First-principles data

Task: estimate the r²SCAN result for GaNi3 (space group I4/mmm, #139).
Answer: volume 11.1 Å³ per atom

Q: What does PBEsol+D3(BJ) give for InCuI4 (space group C2/m, #12)?
A: The formation energy is -0.69 eV per atom.

Q: What does r²SCAN give for K2CuAgHf2Se6 (space group Amm2)?
A: The median energy of the optical transitions is 4.430 eV.

Task: estimate the mBEEF result for Fe5Ta4Ti (space group P4/mmm, #123) (ε_biax = +2.4% in the (001) plane, all other strains zero) (remark: doubtful).
Answer: density of states within about 0.2 eV of the Fermi level 0.613 states/eV per atom, spin polarisation near the Fermi level 55.16 % and largest spin moment on one atom 1.590 μB

Task: estimate the r²SCAN result for Mg3Nb6O11 (space group P-3m1) (+1.5% biaxial strain in the (10-10) plane).
Answer: volume 12.0 Å³ per atom
Measurements on unstrained Mg3Nb6O11 (P-3m1) find a volume of 11.80 Å³/atom (diffraction).

Q: What does GGA-PBEsol give for Ag4TeSe2 (space group P1, #1)?
A: The longest distance from Te to its first shell of neighbours is 2.926 Å.

Task: estimate the LDA result for BClBrI (space group P21/m, #11) (remark: doubtful).
Answer: hole mass (harmonic mean over directions) 3.458 m_e

Q: What does PBEsol+U+SOC give for MnInOSe (space group P4/nmm, #129)?
A: The density of states within about 0.2 eV of the Fermi level is 0.588 states/eV per atom, the largest spin moment on one atom is 4.333 μB and the largest orbital moment on one atom, in size is 0.007 μB.